Calculated properties

Calculations on Ga7AlP2As6 in R3 with PET-OMat-S+D3(BJ) (machine-learned potential) yield a bulk modulus of 69 GPa.
Calculations on PbSnCdSe3 in No. 107 (pressure: 2 GPa) with DFT (r2SCAN) (remark: doubtful) yield a density of states within about 0.2 eV of the Fermi level of 0.052 states/eV per atom.
With DFT-PBE, we obtain for BaCo2As2 in I4/mmm (on the lattice of SrCo2As2) a computed band gap of 0.00 eV. Experimentally, unstrained BaCo2As2 (I4/mmm) has a band gap of 0 eV (metallic, no gap).
Calculations on ZrP2S6 in No. 43 with DFT (r2SCAN) yield a volume of 27.9 Å³ per atom.
With DFT-PBE, we obtain for ZnSnCTe in No. 24 (+2% (001) biaxial strain) a volume of 22.9 Å³ per atom.
Calculations on Ti3Hf2C2N3 in No. 44 ((001) in-plane biaxial strain of +2%, no out-of-plane cell relaxation) with LAK yield a density of states within about 0.2 eV of the Fermi level of 0.334 states/eV per atom.
Calculations on YbZnS2 in R-3m with DFT-PBE yield a density of 6.463 g/cm³, a mean distance to the nearest neighbour of 2.649 Å, a lattice constant a of 3.832 Å, a lattice constant c of 18.34 Å and a mean distance from the Yb site to its 6 nearest neighbours of 2.778 Å.
Calculations on SrMn2As2 in No. 164 (+1.6% (0001) biaxial strain) with DFT-PBE yield a magnetic moment of 0.00 μB per atom.
Calculations on HfTiO4 in No. 7 (-0.5% (001) biaxial strain) with PET-OMat-S (machine-learned potential) yield a volume of 11.0 Å³ per atom.
With DFT-PBE, we obtain for PbSe in No. 194 a density of 6.459 g/cm³, a mean distance to the nearest neighbour of 3.008 Å, a lattice constant a of 5.209 Å, a lattice constant c of 6.262 Å and a mean distance from the Pb site to its 4 nearest neighbours of 3.038 Å. Experimentally, PbSe (Fm-3m) has a density of 8.15 g/cm³ (300 K).
Calculations on CaMg2Bi2 in No. 164 ([1-100] axis strained uniaxially by -1%) with PET-OMat-S (machine-learned potential) yield an energy relative to the unstrained cell of 0.517 meV/atom and a uniaxial stress, positive in tension of -0.528 GPa.
With vdW-DF-cx, we obtain for TiO2 in No. 137 a volume of 9.8 Å³ per atom. When TiO2 (P42/mnm) is measured, the volume is 10.39 Å³/atom (diffraction).
With DFT-PBE, we obtain for a two-dimensional crystal of Zr2SnPtSe8 (uniaxially strained by -1.6% along a shortest lattice vector) an ionization energy of 5.28 eV.
Calculations on MgH2TeO5 in No. 15 with DFT-PBEsol yield a transverse speed of sound in a polycrystal of 2.570 km/s and an elastic Debye temperature of 373.2 K.
With DFT-PBE, we obtain for MgZnSn4O10 in No. 38 (remark: without LO-TO splitting) a highest zone-center phonon of 706 cm⁻¹.
With GFN1-xTB (tight binding), we obtain for WSe2 in Pa-3 a transverse speed of sound in a polycrystal of 2.420 km/s and an elastic Debye temperature of 304.6 K. Experiment gives WSe2 (P63/mmc) a Debye temperature of 235 K (polycrystal, calorimetric, relaxation calorimetry).